Calculated properties

At the r2SCAN level, silicon on the gallium site (Si$_{\mathrm{Ga}}$) (site 1 of 4) in tetragonal ordered MgGa$_{4.5}$Al$_{0.5}$ in P4/mmm, #123 (1 out of 18) (remark: doubtful: the k-mesh, or the interpolation on it, may be too coarse) shows a unit cell dimension a of 4.068 Å, a lattice parameter c of 12.61 Å, an average of the 12 shortest interatomic distances from the doping site of 2.890 Å and an atomic volume change ΔΩ/Ω$_{0}$ of -0.859 %.
According to r2SCAN, tetragonal ordered SnS$_{0.25}$Se$_{0.5}$Te$_{0.25}$ in P4/mmm, #123 has a unit cell dimension a of 4.304 Å, a lattice parameter c of 12.09 Å, a mass density of 5.877 g/cm³, a mean NN distance of 2.954 Å and a Sn–neighbour distance averaged over the 6 closest atoms of 3.037 Å.
At the r2SCAN level, cubic Zr$_{3}$Au$_{2}$Al in Fd$\bar{3}$m, #227 shows a unit cell dimension a of 12.36 Å. Measurements on it find a = 12.27 Å (Ti2Ni type, sample almost single phase, X-ray powder diffraction).
At the r2SCAN level, SrPtIn in P-62m shows a unit cell dimension a of 7.616 Å, a lattice parameter c of 4.377 Å, a mass density of 9.007 g/cm³, a mean NN distance of 2.979 Å and a shortest interatomic distance d$_{min}$ of 2.876 Å.
According to r2SCAN, rhombohedral SnB$_{2}$TiO$_{6}$ in R$\bar{3}$, #148 has a unit cell dimension a of 4.898 Å and a lattice parameter c of 16.07 Å.
According to r2SCAN, manganese on the silver site (Mn$_{\mathrm{Ag}}$) in tetragonal AgGa$_{2}$Se$_{4}$ in P$\bar{4}$2m, #111 (1 out of 4) has a unit cell dimension a of 5.359 Å, a lattice parameter c of 6.175 Å, an average of the 4 shortest interatomic distances from the doping site of 2.518 Å and an atomic volume change ΔΩ/Ω$_{0}$ of -0.563 %.
According to r2SCAN, aluminum on the copper site (Al$_{\mathrm{Cu}}$) (4-fold site) in α-copper(II) orthovanadate (1 out of 6) has a unit cell dimension a of 5.504 Å, a b of 4.901 Å, a lattice parameter c of 6.379 Å, an average of the 4 shortest interatomic distances from the doping site of 1.883 Å and an atomic volume change ΔΩ/Ω$_{0}$ of -4.605 %.
At the r2SCAN level, trigonal ordered Pb$_{2}$SnS$_{0.5}$Te$_{2.5}$ in P3m1, #156 shows a unit cell dimension a of 4.511 Å and a lattice parameter c of 22.43 Å.
At the r2SCAN level, molybdenum on the silicon site (Mo$_{\mathrm{Si}}$) in ringwoodite (magnesium orthosilicate) (1 out of 8) shows a unit cell dimension a of 8.123 Å, an average of the 4 shortest interatomic distances from the doping site of 1.921 Å and an atomic volume change ΔΩ/Ω$_{0}$ of 2.301 %.
At the r2SCAN level, gold on the copper site (Au$_{\mathrm{Cu}}$) in monoclinic RaCuB$_{2}$O$_{5}$ in C2, #5 (1 out of 6) shows a unit cell dimension a of 6.582 Å, a b of 9.264 Å, a lattice parameter c of 4.184 Å, an average of the 4 shortest interatomic distances from the doping site of 2.145 Å and an atomic volume change ΔΩ/Ω$_{0}$ of 1.325 %.
At the PBEsol level, Lu substituting for Y in Y6IrO12 in R-3 (1 in 12) shows a unit cell dimension a of 9.690 Å, a lattice parameter c of 9.251 Å, an average of the 7 shortest interatomic distances from the doping site of 2.302 Å and an atomic volume change ΔΩ/Ω$_{0}$ of -0.417 %.
At the r2SCAN level, oxygen on the nitrogen site (O$_{\mathrm{N}}$) (site 2 of 5) in rhombohedral Hf$_{3}$Ti$_{4}$C$_{2}$N$_{5}$ in R3m, #160 (O doping level: 20%) shows a unit cell dimension a of 3.128 Å, a lattice parameter c of 53.14 Å, an average of the 6 shortest interatomic distances from the doping site of 2.244 Å and an atomic volume change ΔΩ/Ω$_{0}$ of 0.589 %.
According to r2SCAN, platinum on the molybdenum site (Pt$_{\mathrm{Mo}}$) (10-fold site) in monoclinic MoAl$_{4}$ in Cm, #8 (1 out of 6) has a unit cell dimension a of 5.231 Å, a b of 17.68 Å, a lattice parameter c of 5.160 Å, an average of the 10 shortest interatomic distances from the doping site of 2.698 Å and an atomic volume change ΔΩ/Ω$_{0}$ of -0.994 %.
At the r2SCAN level, tetragonal ordered Hg$_{0.5}$Zn$_{0.5}$Te in I$\bar{4}$2d, #122 shows a unit cell dimension a of 6.357 Å and a lattice parameter c of 12.58 Å.
According to r2SCAN, rhombohedral TaNi$_{3}$ in R$\bar{3}$m, #166 has a unit cell dimension a of 5.087 Å, a lattice parameter c of 19.32 Å, a mass density of 12.33 g/cm³, a mean NN distance of 2.512 Å and a shortest interatomic distance d$_{min}$ of 2.479 Å.
According to PBEsol, rhombohedral CoPd$_{2}$Ni$_{5}$ in R3m, #160 has a unit cell dimension a of 2.563 Å and a lattice parameter c of 49.10 Å.
According to r2SCAN, bismuth on the magnesium site (Bi$_{\mathrm{Mg}}$) (4-fold site) in rhombohedral RbMg$_{4}$Sb$_{3}$ in R$\bar{3}$m, #166 (1 out of 16) has a unit cell dimension a of 4.787 Å, a lattice parameter c of 38.85 Å, an average of the 4 shortest interatomic distances from the doping site of 3.105 Å and an atomic volume change ΔΩ/Ω$_{0}$ of 1.998 %.
At the HSE06 level, rhombohedral ordered Ba$_{0.5}$Sr$_{0.5}$SeO$_{3}$ in R$\bar{3}$, #148 shows a unit cell dimension a of 5.858 Å and a lattice parameter c of 18.31 Å.
At the r2SCAN level, bromine on the selenium site (Br$_{\mathrm{Se}}$) (next to 3 Cd and 1 Hg) in rhombohedral ordered Cd$_{0.5}$Hg$_{0.5}$S$_{0.25}$Se$_{0.75}$ in R3m, #160 (1 out of 12) shows a unit cell dimension a of 4.346 Å, a lattice parameter c of 42.55 Å, an average of the 4 shortest interatomic distances from the doping site of 2.986 Å and an atomic volume change ΔΩ/Ω$_{0}$ of 2.116 %.
According to r2SCAN, Ge substituting for Sb (site 4 of 4) in In7GaSb8 in P-4m2 (12.5% Ge) has a unit cell dimension a of 4.549 Å, a lattice parameter c of 25.90 Å, an average of the 4 shortest interatomic distances from the doping site of 2.632 Å and an atomic volume change ΔΩ/Ω$_{0}$ of -2.740 %.
According to PBEsol, orthorhombic Fe$_{5}$Co$_{3}$B$_{8}$ in Pmm2, #25 has a unit cell dimension a of 2.817 Å, a b of 2.992 Å and a lattice parameter c of 14.53 Å.
According to PBEsol, tetragonal MnIrPtGa in I$\bar{4}$m2, #119 has a unit cell dimension a of 3.970 Å and a lattice parameter c of 7.036 Å.
At the r2SCAN level, P substituting for Al in rhombohedral BiAlO3 in R3c (12.5% P) shows a unit cell dimension a of 5.433 Å, a lattice parameter c of 13.63 Å, an average of the 6 shortest interatomic distances from the doping site of 2.099 Å and an atomic volume change ΔΩ/Ω$_{0}$ of 4.382 %.
According to r2SCAN, scandium on the titanium site (Sc$_{\mathrm{Ti}}$) in tetragonal Ti$_{2}$Pt$_{2}$GaSb in I$\bar{4}$2d, #122 (1 out of 8) has a unit cell dimension a of 6.111 Å, a lattice parameter c of 12.20 Å, an average of the 10 shortest interatomic distances from the doping site of 2.919 Å and an atomic volume change ΔΩ/Ω$_{0}$ of 1.216 %.
At the PBEsol level, Ag2MnCl5 in P1 shows a unit cell dimension a of 6.062 Å, a b of 6.397 Å and a lattice parameter c of 6.406 Å.
At the r2SCAN level, antimony on the tin site (Sb$_{\mathrm{Sn}}$) in monoclinic ZrSnS$_{2}$Se$_{2}$ in Cc, #9 (1 out of 4) shows a unit cell dimension a of 10.63 Å, a b of 10.90 Å, a lattice parameter c of 7.519 Å, an average of the 6 shortest interatomic distances from the doping site of 2.680 Å and an atomic volume change ΔΩ/Ω$_{0}$ of 0.285 %.
According to r2SCAN, Mn substituting for Ge in Cu2GeS3 in Imm2 (1 in 5) has a unit cell dimension a of 3.719 Å, a b of 11.10 Å, a lattice parameter c of 5.319 Å, an average of the 4 shortest interatomic distances from the doping site of 2.351 Å and an atomic volume change ΔΩ/Ω$_{0}$ of -0.017 %.
At the PBEsol level, silicon on the aluminum site (Si$_{\mathrm{Al}}$) (site 1 of 2) in trigonal InYAl$_{2}$N$_{4}$ in P3m1, #156 (biaxially strained by +3% in the ordered crystal's own (0001) plane, 1 out of 8) shows a unit cell dimension a of 3.472 Å, a lattice parameter c of 10.52 Å, an average of the 4 shortest interatomic distances from the doping site of 1.837 Å and an atomic volume change ΔΩ/Ω$_{0}$ of -0.752 %.
According to r2SCAN, BeCdGeO4 in I-4 has a unit cell dimension a of 4.827 Å and a lattice parameter c of 7.260 Å.
At the r2SCAN level, bismuth on the arsenic site (Bi$_{\mathrm{As}}$) in cubic Cu$_{3}$AsS$_{4}$ in P$\bar{4}$3m, #215 (1 out of 4) shows a unit cell dimension a of 5.306 Å, an average of the 4 shortest interatomic distances from the doping site of 2.631 Å and an atomic volume change ΔΩ/Ω$_{0}$ of 2.873 %.
According to r2SCAN, orthorhombic ordered Ga$_{0.5}$Al$_{0.5}$As$_{0.75}$Sb$_{0.25}$ in Cmm2, #35 has a unit cell dimension a of 8.196 Å, a b of 8.204 Å and a lattice parameter c of 5.793 Å.
According to r2SCAN, hexagonal Zr$_{5}$Sn$_{3}$C in P6$_{3}$/mcm, #193 has a unit cell dimension a of 8.478 Å and a lattice parameter c of 5.852 Å. As measured, it has a = 8.427, c = 5.8 Å (diffraction).